Calculations on CoAgSi2 [Pmn21] (at 1.5 GPa) with PBEsol yield a volume of 14 Å³ per atom. Calculations on Ge2Sc2STe4 [Cm] with SevenNet-l3i5 (machine-learned potential) yield a volume of 28 Å³ per atom. With GFN1-xTB (tight binding), we obtain for Ga₂In₂N₃As [Pmm2, no. 25] a volume of 17 Å³ per atom. With PET-OMat-S (machine-learned potential), we obtain for Ni₂CoRuSi₈ [P4mm, no. 99] (biaxially strained by -0.5% in the (001) plane) a volume of 14 Å³ per atom. With PBEsol, we obtain for TaTiPb₂O₆ [Fm3̄m, no. 225] (under 4 GPa pressure) a volume of 12 Å³ per atom. With PET-OMAD-S (machine-learned potential), we obtain for TiSnBa₂O₆ [P4/mmm, no. 123] (biaxially strained by -1.6% in the (001) plane) a volume of 13 Å³ per atom. Calculations on NiRu [P4/mmm, no. 123] with PBEsol yield a volume of 12 Å³ per atom. With rev-vdW-DF2, we obtain for ReTaS₃Te [P3m1, no. 156] a volume of 20 Å³ per atom. Calculations on ZnMo₃Ta₃Ge [R3, no. 146] (+2.4% strain applied along the [0001] axis) with PBE yield a volume of 16 Å³ per atom. Calculations on InGaPAs [P3m1] (-0.8% biaxial strain in the (0001) plane) with r²SCAN yield a volume of 24 Å³ per atom. Calculations on Mo₂SeTe₃ [P3m1, no. 156] (-2% strain applied along the [0001] axis) with LDA yield a volume of 22 Å³ per atom. Calculations on GaAlN2 [P3m1] (+2.4% biaxial strain in the (0001) plane) with PBE yield a volume of 12 Å³ per atom. Calculations on CaCdC2O6 [R-3] (+1% biaxial strain in the (10-10) plane) with PBEsol yield a volume of 12 Å³ per atom. With r²SCAN, we obtain for Pd₂CaAs₂ [I4/mmm, no. 139] (biaxially strained by -4.5% in the (001) plane) a volume of 18 Å³ per atom. With SevenNet-l3i5 (machine-learned potential), we obtain for Pt₂Si₃ [P3̄m1, no. 164] a volume of 16 Å³ per atom. With PBE, we obtain for Cd3Hg3SSe5 [P3m1] a volume of 30 Å³ per atom. Calculations on Zn₂Mg₂CaBa [Amm2, no. 38] (biaxially strained by +1% in the (100) plane) with MACE-MPA-0 (machine-learned potential) yield a volume of 27 Å³ per atom. Calculations on Pb₃F₅Br [Cmc2₁, no. 36] (under 4.5 GPa pressure) with MACE-MPA-0 (machine-learned potential) yield a volume of 18 Å³ per atom. Calculations on TaBiSn₂O₆ [R3̄, no. 148] with vdW-DF-cx yield a volume of 15 Å³ per atom. Calculations on BaB₂S₄ [Cc, no. 9] with PBEsol yield a volume of 21 Å³ per atom. Measurements on it find a volume of 20.99 Å³/atom (diffraction). With PBEsol, we obtain for CoAuAs [P6̄2m, no. 189] (under 5 GPa pressure) a volume of 14 Å³ per atom. With PBEsol, we obtain for W₃Ta₂Ge₅Si₅ [Cm, no. 8] (-1.2% strain applied along the [010] axis) a volume of 14 Å³ per atom. With PET-MAD-S 1.6 (machine-learned potential), we obtain for SnSi₇ [P3m1, no. 156] (biaxially strained by +2% in the (0001) plane) a volume of 23 Å³ per atom. With PBE, we obtain for Hg3SSeTe [P3m1] a volume of 31 Å³ per atom.